Q: What does DFT-r2SCAN give for hexagonal Ti$_{3}$SiB$_{4}$ (space group P$\bar{6}$m2, No. 187)?
A: The volume is 10 Å³/atom.

Q: What does r2SCANh give for monoclinic Ge$_{7}$Si$_{8}$SeS$_{32}$ (space group P2, No. 3)?
A: The net moment is 0.0 μB/atom.

Q: What does the study of doping limits (r2SCAN, against HSE06's band edges) give for LuIn3O6 (space group R3)?
A: The n-type doping limit below the conduction-band bottom is -1.22 eV.

Q: What does DFT-HSE06 give for luzonite Cu$_{3}$AsS$_{4}$?
A: The computed band gap is 1.2 eV.
Experiment gives Cu3AsS4 (I-42m) a band gap of 1.2 eV.

Q: What does DFT-r2SCAN give for triclinic Cu$_{21}$Mn$_{3}$Si$_{3}$O$_{12}$(PO$_{4}$)$_{5}$ (space group P1, No. 1)?
A: The bulk modulus is 67 GPa.

Q: What does DFT-r2SCAN give for tetragonal LuUO$_{4}$ (space group P4/mmm, No. 123)?
A: The density is 10.72 g/cm³, the energy above competing phases is 38 meV/atom and the cohesive energy is 7.26 eV/atom.

Q: What does r2SCAN+rVV10 give for cubic Y$_{4}$Si$_{3}$ (space group I$\bar{4}$3d, No. 220)?
A: The computed band gap is 0.0 eV.

Task: estimate the r2SCAN+rVV10 result for KCa2Y2Mg2Co6Si6 (space group I4/mmm).
Answer: shear modulus 41 GPa and Young's modulus 98 GPa

Task: estimate the DFT-r2SCAN result for Mg9Zn3GeSe13 (space group R3).
Answer: energy of formation -1.2 eV/atom

Q: What does DFT-r2SCAN give for orthorhombic MgRe$_{2}$N$_{4}$ (space group Cmc2$_{1}$, No. 36)?
A: The density is 9.72 g/cm³, the energy above competing phases is 33 meV/atom and the cohesive energy is 5.65 eV/atom.

Q: What does DFT-r2SCAN give for orthorhombic CoTe$_{3}$ (space group Pnnm, No. 58)?
A: The net moment is 0.0 μB/atom.

Task: estimate the DFT-r2SCAN result for rhombohedral SrZrB$_{2}$S$_{6}$ (space group R$\bar{3}$, No. 148).
Answer: energy of formation -1.2 eV/atom